Simulation summary

Calculations on tetragonal barium orthostannate in I4/mmm with HSE06@PBE yield a calculated smallest direct gap of 4.277 eV.

Calculations on Te_As in tetragonal Mn3Ba2As2O2 in I-4m2 (1 of 8 replaced) with r2SCAN meta-GGA yield a density of states within about 0.4 eV of the Fermi level of 0.276 states/eV per atom, a net spin moment of the cell of 16.69 μB and a largest spin moment on one atom of 3.712 μB.

With r2SCAN meta-GGA, we obtain for neutral V_Mg in rhombohedral Ga3InMg2O8 in R-3m (28-atom cell, chemical potentials of the pure elements) (remark: doubtful: it includes the strain energy of another functional's geometry) a formation energy of 9.4 eV.

With PBE+D3(BJ), we obtain for Sb substituting for Sn in 2H-SnS2 in P-3m1 (1 in 9) a calculated gap between filled and empty levels of 0.000 eV.

Calculations on a 2D sheet of 2H-WSSe (thickness of 2 layers) with DFT (PBE) yield a calculated band gap of 1.0 eV. In experiments on WSSe (P3m1), the optical gap is 1.9 eV (film, 1 layer, 0 K, photoluminescence).

Calculations on orthorhombic NiPdSi in Amm2 with SevenNet-0 (machine-learned potential) (remark: doubtful: it relaxed to a cell whose proportions differ from the given one's by over 8%) yield a lowest optical phonon at the zone centre (negative if imaginary) of 49.62 cm⁻¹.

With PW91, we obtain for the (111) face of fcc cobalt (4.0 Å slab) a density of states within about 0.2 eV of the Fermi level of 0.756 states/eV per atom, a spin polarisation near the Fermi level of -56.77 % and a largest spin moment on one atom of 1.722 μB.

Calculations on VPt3 in Pm-3m with DFT (PBEsol) yield a net magnetic moment of 0.3 μB per atom. In the lab, it shows a saturation moment per atom of 0.0253 μB (Cu3Au type, atomically ordered).

With DFT (PBEsol), we obtain for monoclinic CdZnK2O3 in P2_1 a density of 4.399 g/cm³, a mean distance to the nearest neighbour of 2.184 Å, a lattice constant a of 6.183 Å, a lattice constant b of 6.414 Å, a lattice constant c of 6.458 Å and a β of the conventional cell of 116.4 °.

Calculations on Cr_Nb in cubic Co4NbTi in F-43m (1 of 4 replaced) with DFT (PBE) (remark: doubtful) yield a net spin moment of the cell of 7.638 μB.

With PET-MAD-S 1.6 (machine-learned potential), we obtain for the (11-20) surface of Cd2SSe in P3m1 (8.4 Å film) a surface energy of 0.3 J/m².

With HSE06@PBE, we obtain for the (100) face of orthorhombic tantalum pentoxide in Pmmn (9.6 Å slab) an electron affinity of 3.1 eV. As measured, Ta2O5 (phase not stated) has an electron affinity of 3.2 eV.

With SevenNet-0 (machine-learned potential), we obtain for trigonal GeSiCSn in P3m1 a formation energy of 0.4 eV per atom.

Calculations on a 2D sheet of Ge4Te3Se with DFT-LDA yield an electron affinity of 3.7 eV.

With HSE06@PBE, we obtain for a 2D sheet of tungstenite (tungsten disulfide) in P6_3/mmc (thickness of 5 layers) an ionization potential of 5.3 eV. When WS2 (R3m) is measured, the ionisation energy is 5.74 eV (film, 1 layer).

With DFT (PBE), we obtain for a thin (0001)-oriented layer of silver (thickness ~10 Å, Au replacing the outermost Ag atoms) (remark: doubtful) a density of states within about 0.2 eV of the Fermi level of 0.281 states/eV per atom.

With DFT (PBEsol), we obtain for the (111) face of NaTl-type CdLi in Fd-3m (15.3 Å slab) a work function of 3.9 eV.

With DFT-LDA, we obtain for a 2D sheet of 1T-hafnium diselenide (thickness of 4 layers) (remark: doubtful: the gap is so narrow that the bands may be crossed or inverted) a calculated smallest direct gap of 1.218 eV. Experimentally, bulk HfSe2 (1T, P-3m1) has a smallest direct gap of 2.02 eV (reflectivity).

Calculations on trigonal GeSiC2 in P3m1 with DFT (PBEsol) yield a calculated widest gap near the Fermi level of 1.584 eV and a calculated gap between filled and empty levels of 1.584 eV.

With revPBE, we obtain for the (100) face of polar orthorhombic zirconia (5.3 Å slab) a calculated smallest direct gap of 3.763 eV. Measurements on bulk ZrO2 (monoclinic, P21/c) find a smallest direct gap of 5.3 eV (electron energy loss spectroscopy).

Calculations on orthorhombic Mo2WNb in Cmmm with DFT (PBEsol) (remark: without LO-TO splitting) yield a highest zone-center phonon frequency of 254 cm⁻¹.

Calculations on the (010) face of orthorhombic MoW4 in Fmmm (4.5 Å slab) with EAM (force field) yield a surface energy of 2.5 J/m².

Calculations on orthorhombic AuPt3La2Si4 in Amm2 with PET-OMat-S (machine-learned potential) yield a formation energy of -1.0 eV per atom.

With DFT-LDA, we obtain for Pb_Ga (site 1 of 3) in trigonal GaBN2 in P3m1 (1 of 12 replaced) a net spin moment of the cell of 1 μB and a largest spin moment on one atom of 0.381 μB.

Calculations on In substituting for Si (next to 2 C) in Si2CGe in Pmm2 (1 in 16) with GFN1-xTB (tight binding) yield a density of states within about 0.4 eV of the Fermi level of 0.173 states/eV per atom.

Calculations on C14 Os2Sc with WC yield a density of states within about 0.4 eV of the Fermi level of 0.907 states/eV per atom.

Calculations on a neutral O vacancy (next to 1 Zn) in ZnTlGaO4 in R3m (28-atom cell) with DFT (PBEsol) yield a largest shift of a host atom of 0.675 Å.

With MACE-MPA-0 (machine-learned potential), we obtain for monoclinic Ga3AlBe2O8 in Pm a bulk modulus of 142 GPa.

Calculations on the (001) face of C49 titanium disilicide (5.4 Å slab) with DFT (PBE) yield a work function of 4.4 eV. In the lab, TiSi2 (Fddd) shows a work function of 3.95 eV.

With PET-MAD-S 1.6 (machine-learned potential), we obtain for the (100) face of tetragonal Ni2LaGe2 in I4/mmm (6.2 Å slab) a surface energy of 1.4 J/m².

With DFT (PBE), we obtain for the (110) face of orthorhombic Al3InCu2 in Fmm2 (8.7 Å slab) a mean distance to the nearest neighbour of 2.555 Å, a distance between the film's outermost nuclei of 7.253 Å and a shortest distance between two atoms of 2.467 Å.

With PW91, we obtain for the (11-20) surface of MoSiC2 in P3m1 (9.4 Å film) a work function of 4.6 eV.